Ti3AlC2 MAX phase: calculated and measured properties

Bulk modulus: calculated: rev-vdW-DF2 162 GPa; HSEsol 184 GPa; r2SCAN 168 GPa; revPBE 153 GPa; r²SCAN+D3 175 GPa; PBE0 180 GPa; rVV10 156 GPa; PBE 158 GPa; SCAN 168 GPa; PBEsol 168 GPa; HSE06 177 GPa; revPBE+D3 177 GPa; LDA 177 GPa; optB86b-vdW 163 GPa | lab: 165 GPa (sound velocities); 156 GPa (MAX phase)
Band gap: calculated: LDA 0.00 eV; rSCAN 0.00 eV; r2SCAN 0.00 eV; TM 0.00 eV; r²SCAN+SOC 0.00 eV; HSE06 0.00 eV; LDA+SOC 0.00 eV; PBEsol 0.00 eV; PBEsol+SOC 0.00 eV; HISS 0.00 eV; r²SCAN+D3(BJ) 0.00 eV; HSE03 0.00 eV; PBE 0.00 eV; r²SCAN+rVV10 0.00 eV | lab: 0 eV (MAX phase, a metal, no gap)
Poisson's ratio: calculated: r2SCAN 0.178; vdW-DF-cx 0.184; OFR2 0.182; revPBE 0.18; LDA 0.189; PBEsol 0.182; HSE06 0.173; SCAN 0.178; optB86b-vdW 0.184; PBE 0.182; AM05 0.184; PBE0 0.172; vdW-DF3-opt2 0.184; r²SCAN+rVV10 0.178 | lab: 0.2 (295 K, pulse-echo ultrasound)